DFT results

| compound | space group | system | experimental value | functional | remark | result |
|---|---|---|---|---|---|---|
| YP (yttrium phosphide) | Fm-3m | (0 0 1) face, 22.4 Å film | - | r2SCAN meta-GGA | doubtful: it includes the strain energy of another functional's geometry | surface energy per unit area 0.78 J m⁻² |
| TiOsP | P31m | neutral phosphorus vacancy (next to 6 Os and 3 Ti), 27-atom cell | - | DFT (PBEsol) | - | mean radial displacement of the defect's first coordination shell (positive outward) -0.138 Å; maximum host-atom displacement 0.270 Å |
| LiAg3O2 | Ibam | - | - | DFT (PBEsol) | - | calculated bandgap 0.72 eV |
| Ga2SeS | P3m1 | ultrathin sheet, 3 layers | - | r2SCAN+D3(BJ) | - | electron effective mass m* 0.44 m_0 |
| sphalerite (zinc sulfide) | - | - | volume 20.51 Å³/atom (diffraction) | r2SCAN meta-GGA | - | mean atomic volume 19.6 A^3/atom |
| InGaSe2 | P4/mmm | silicon replacing gallium, 25% Si | - | AM05 | - | DOS near E_F (about ±0.4 eV) 0.361 states/eV per atom |
| Be4NiSi | F-43m | aluminum replacing beryllium, 1 in 16 | - | DFT (PBEsol) | doubtful | DOS near E_F (about ±0.4 eV) 0.261 states/eV per atom |
| CaC2-type lutetium dicarbide | - | (1 0 0) face, 7.0 Å film | - | revPBE+D3(BJ) | doubtful: it includes the strain energy of another functional's geometry | surface energy per unit area 1.79 J m⁻² |